Q: What does GGA-PBE give for GaB₂N₂P in P3m1?
A: The atomic volume is 9.9 A^3/atom.

Task: estimate the r²SCAN result for ReC₂ in P6₃/mmc.
Answer: mass density 12.03 g/cm³, mean nearest-neighbor separation 2.104 angstrom, cell parameter a 3.167 angstrom, c-axis lattice parameter 6.683 angstrom and average nearest-neighbor distance at the 3-coordinate C site 2.106 angstrom

Task: estimate the GGA-PBEsol result for BaAlSiH in P3m1 (uniaxial [0001] strain of -2.4%, laterally clamped).
Answer: mean nearest-neighbor separation 2.135 angstrom, minimum distance from Si to its nearest neighbors 2.508 angstrom and longest Si bond length in the first coordination shell 2.508 angstrom

Task: estimate the r²SCAN result for α-YC₂ (+2.25% [001]/[100] shear strain).
Answer: density of electronic states g(E) within roughly 0.2 eV on either side of the Fermi level 0.242 states/eV per atom, mean magnitude of the group velocity on the Fermi surface 9.711 10⁵ m/s, Drude plasma energy ħω_p averaged over directions 7.124 eV and orientationally averaged ρλ figure of merit 10.37 10⁻¹⁶ Ω m²

In experiments on SiO2 (alpha-quartz, P3121), the Debye temperature is 572 K (single crystal, 298 K, from elastic constants). In experiments on SiO2 (amorphous), the transverse speed of sound is 3764 m/s (293 K).
Task: estimate the GGA-PBEsol result for β-cristobalite SiO₂ in I4̄2d.
Answer: polycrystalline shear wave velocity 3.650 km/s and Debye temperature Θ_D from the average sound velocity 478.6 K

Task: estimate the GGA-PBEsol result for Ta₂MoN₃ in P6̄m2 (in the unit cell of W₂MoN₃).
Answer: electrical resistivity at 300 K 43.1 μΩ-cm

Experimentally, unstrained NbC (Fm-3m) has a resistivity of 35 μΩ cm (298 K), a resistivity of 34 μΩ cm (293 K) and an electron–phonon coupling constant of 0.61.
Task: estimate the GGA-PBEsol result for NbC in P6̄m2 (in the unit cell of MoC).
Answer: basal-plane ρ_e-ph at room temperature 28.66 μΩ-cm, ρ_ph(300 K) along c 26.70 μΩ-cm, electron-phonon interaction constant lambda 1.077 and electron mean free path at room temperature 2.684 nm

Task: estimate the GGA-PBE result for Li2ZrN2 in P-3m1 (-1% uniaxial strain along [11-20]).
Answer: calculated direct band gap 2.323 eV

Task: estimate the r²SCAN result for NbZn₂ in Fd3̄m (in the unit cell of ZrZn₂).
Answer: density of electronic states g(E) within roughly 0.2 eV on either side of the Fermi level 0.451 states/eV per atom

When AgCl (chlorargyrite, Fm-3m) at ambient pressure is measured, the density is 5.55 g/cm³. When AgCl (rock salt, Fm-3m) at ambient pressure is measured, a = 5.556 Å.
Task: estimate the GGA-PBEsol result for B1 AgCl (under an applied pressure of 6 GPa).
Answer: cell parameter a 5.297 angstrom, mass density 6.404 g/cm³, mean nearest-neighbor separation 2.649 angstrom, minimum distance from Ag to its nearest neighbors 2.649 angstrom, longest Ag bond length in the first coordination shell 2.649 angstrom and volume strain ε_V -8.111 %

Q: What does GGA-PBEsol give for Sc2Co in I4/mcm (on the lattice of Ta2Co)?
A: The mean nearest-neighbor separation is 2.532 angstrom and the average nearest-neighbor distance at the 15-coordinate Sc site is 2.957 angstrom.

Task: estimate the LDA result for IrRhPt₂ in P3m1.
Answer: formation energy 0.03 eV/atom

As measured, KHF2 (I4/mcm) has a = 5.67, c = 6.81 Å (tetragonal) and a density of 2.37 g/cm³ (tetragonal, 298 K).
Task: estimate the GGA-PBEsol result for tetragonal KHF₂.
Answer: cell parameter a 5.616 angstrom, c-axis lattice parameter 6.733 angstrom, mass density 2.443 g/cm³ and mean nearest-neighbor separation 1.544 angstrom

Q: What does GGA-PBEsol give for Hf₃NbC₄ in Pm3̄m?
A: The atomic volume is 11.9 A^3/atom.

Experimentally, Li (Fm-3m) has a volume of 21.35 Å³/atom (diffraction).
Q: What does GGA-PBE give for fcc Li?
A: The atomic volume is 20.3 A^3/atom.

Task: estimate the GGA-PBEsol result for TiNbCN in P4/mmm.
Answer: calculated band gap E_g 0.00 eV